Computed values

cubic spinel CdIn₂O₄ by PBE => volume 14.5 Å³/atom; vs observed: volume = 13.75 Å³/atom (diffraction)